Y5P (R-3m) by r2SCAN-L -> electronic density of states near the Fermi level (within about 0.4 eV) 1.309 states/eV per atom
IrSn4 (Ccce) by mBEEF -> electronic density of states near the Fermi level (within about 0.4 eV) 0.331 states/eV per atom
Zr4CuAs (P4/mcc) by r2SCAN meta-GGA -> electronic density of states near the Fermi level (within about 0.4 eV) 0.842 states/eV per atom
t-ZrO2 by PBEsol+SOC -> atomic volume 11.1 Å³ per atom; vs experimental value: volume = 11.16 Å³/atom (diffraction)